DFT results

1. AcK2LaS4 (space group P2/m), Zr_La defect, 1 in every 4 substituted: r2SCAN+rVV10 computed largest eigenvalue gap in the neighborhood of the Fermi level 2.497 eV, computed gap between the highest occupied and lowest unoccupied levels 0.188 eV
2. Na5O6Pu (space group C2/m): B3PW91 computed largest eigenvalue gap in the neighborhood of the Fermi level 3.744 eV, computed gap between the highest occupied and lowest unoccupied levels 3.744 eV, largest atomic spin magnetic moment 1.467 μ_B
3. BeK2O2 (space group P2_1/c), N_O defect (next to 1 Be), 1 in every 16 substituted: HSE06 hybrid DFT (remark: doubtful) computed largest eigenvalue gap in the neighborhood of the Fermi level 2.870 eV
4. ClNa, neutral Cl_i defect, 32 atoms per supercell: HSE06@PBE computed largest eigenvalue gap in the neighborhood of the Fermi level 3.293 eV, computed gap between the highest occupied and lowest unoccupied levels 2.108 eV, net μ_spin per cell 1 μ_B, largest atomic spin magnetic moment 0.217 μ_B; vs experiment: undoped ClNa (ClNa type, Fm-3m): band gap = 8.5 eV
5. BaSe3Ti (space group P3m1), As_Se defect (9-fold site), 16.7% As doping: r2SCANh (remark: doubtful) computed largest eigenvalue gap in the neighborhood of the Fermi level 0.289 eV, computed gap between the highest occupied and lowest unoccupied levels 0.000 eV, net μ_spin per cell 0.125 μ_B, largest atomic spin magnetic moment 0.022 μ_B; vs experiment: undoped BaSe3Ti (P31c): band gap = 0.2 eV (lowest absorption edge in polarised infrared transmission)
6. BaO3Zr (space group I4/mcm): GW (G0W0 from r2SCAN) computed largest eigenvalue gap in the neighborhood of the Fermi level 4.758 eV, computed gap between the highest occupied and lowest unoccupied levels 4.758 eV; vs experiment: BaO3Zr (perovskite, Pm-3m): band gap = 5.0 eV (powder, optical spectroscopy)
7. Mg3S4Se2Zn3 (space group Cm): DD-r2SCANH computed largest eigenvalue gap in the neighborhood of the Fermi level 4.138 eV, computed gap between the highest occupied and lowest unoccupied levels 4.138 eV
8. cinnabar CdTe (space group P3121), Ca substituting for Cd, 1 in 12: HSE06 hybrid DFT computed largest eigenvalue gap in the neighborhood of the Fermi level 1.066 eV, computed gap between the highest occupied and lowest unoccupied levels 1.066 eV; vs experiment: undoped CdTe (cubic, F-43m): band gap = 1.45 eV